First-principles data

Within DD-r2SCANH, rhombohedral GaAlB2N4 (space group No. 160) (at 20 GPa) is found to have a calculated bandgap of 4.62 eV. monoclinic AgSb3S6 (space group No. 12) was studied in HISS, where its calculated bandgap equals 0.93 eV. Within LDA, monoclinic YAgPb2S4 (space group No. 10) is found to have a calculated bandgap of 0.74 eV. Measurements on unstrained TiSi2 (Fddd) find a band gap of 0 eV (a metal, no gap). C54 TiSi2 (space group Fddd) (+2.4% uniaxial strain along [001]) was studied in SCAN+rVV10, where its calculated bandgap equals 0.00 eV. SrTiSb (space group I4/mmm) (+1% biaxial strain in the (110) plane, other dimensions held) was studied in LDA, where its calculated bandgap equals 0.00 eV. Mg6La4CuAg (space group Fmm2) was studied in HSE06, where its calculated bandgap equals 0.00 eV. Within r2SCAN, rhombohedral HgAsP (space group No. 160) is found to have a calculated bandgap of 0.96 eV. Within HSE06, orthorhombic Cd3ZnTe4 (space group No. 38) (+3% uniaxial strain along [100], other dimensions held) is found to have a calculated bandgap of 1.42 eV. monoclinic CaOF (space group No. 12) was studied in DD-r2SCANH, where its calculated bandgap equals 8.08 eV. Within r2SCAN+rVV10, Fr2Mn2BrCl5 (space group Amm2) (+2.4% uniaxial strain along [100], other dimensions held) (remark: not the ground state) is found to have a calculated bandgap of 2.47 eV. Within DD-r2SCANH, ZnBiS2I (space group C2/m) is found to have a calculated bandgap of 2.74 eV. Within RS-DDH, monoclinic Cu2SiSe3 (space group No. 9) is found to have a calculated bandgap of 1.25 eV. In experiments on unstrained Ag (Fm-3m), the band gap is 0 eV (a metal, no gap). Ag (+1.5% biaxial strain in the (111) plane) was studied in HSEsol, where its calculated bandgap equals 0.00 eV. trigonal InGaAl4P6 (space group No. 156) (-3% biaxial strain in the (0001) plane, other dimensions held) was studied in HSE06, where its calculated bandgap equals 1.42 eV. monoclinic CdHgZn2Te4 (space group No. 8) (+2% uniaxial strain along [100]) was studied in optB86b-vdW, where its calculated bandgap equals 0.22 eV. Within TM, rhombohedral Au3Ag2Sn (space group No. 155) is found to have a calculated bandgap of 0.00 eV.